Task: estimate the r²SCAN+U result for CaO2V in I41/amd, tetragonal.
Answer: energy of formation -2.67 eV/atom

Q: What does DFT-r2SCAN give for TaWC in P3m1?
A: The energy of formation is -0.36 eV/atom.

Task: estimate the DFT-r2SCAN result for Cl8In2Mn3 in C2/m, monoclinic.
Answer: energy of formation -1.41 eV/atom

Task: estimate the r²SCAN+rVV10 result for MgS7Y4 in Cm, monoclinic.
Answer: energy of formation -2.29 eV/atom

Task: estimate the optB86b-vdW result for 2H-WS2 in P63/mmc.
Answer: energy of formation -0.89 eV/atom
Experimentally, it has a formation enthalpy of -259.4 kJ/mol, or -0.8962 eV/atom (thermochemical tables).

Task: estimate the DFT-HSE06 result for Ba3(AsO4)2 (barium orthoarsenate) in R-3m, rhombohedral.
Answer: energy of formation -2.38 eV/atom
When Ba3(AsO4)2 (R-3m) is measured, the formation enthalpy is -3421 kJ/mol, or -2.727 eV/atom (298 K).

Q: What does DFT-r2SCAN give for In4NiSr in Cmcm, orthorhombic?
A: The energy of formation is -0.40 eV/atom.

Q: What does r²SCAN+U give for CrTaO4 in I41md?
A: The energy of formation is -2.88 eV/atom.

Q: What does DFT-r2SCAN give for perovskite bismuth indate in Pna21, orthorhombic?
A: The energy of formation is -1.54 eV/atom.

Q: What does DFT-HSE06 give for Li2PbO3 (lithium metaplumbate) in C2/c, monoclinic?
A: The energy of formation is -1.41 eV/atom.

Task: estimate the DFT-r2SCAN result for Sr2RuNbO6 in P21/c.
Answer: energy of formation -2.70 eV/atom

Task: estimate the r²SCAN+D4 result for CI2Sc2 in R-3m, rhombohedral.
Answer: energy of formation -1.10 eV/atom

Q: What does DFT-HSE06 give for NdAl3(BO3)4 (neodymium aluminum borate) in R32, rhombohedral?
A: The energy of formation is -2.94 eV/atom.

Task: estimate the HSEsol result for ZnBeSe2 in I-42d.
Answer: energy of formation -0.90 eV/atom

Task: estimate the DFT-r2SCAN result for InNY3 in Pm-3m, cubic.
Answer: energy of formation -1.18 eV/atom

Task: estimate the vdW-DF3-opt2 result for Mg2Al2Se4S in P-3m1.
Answer: energy of formation -1.09 eV/atom